| Formula | Space group | Method | Result | measured |
|---|---|---|---|---|
| NaBaBi(BO3)2 | P-1 | r2SCAN+rVV10 | magnetization M 0.00 μ_B/atom | - |
| GeTe (germanium(II) telluride) | Pca2₁, No. 29 | r2SCAN+D4 | heat of formation -0.01 eV/atom | GeTe (R3m): formation enthalpy = -49.5 kJ/mol (powder, 298 K) |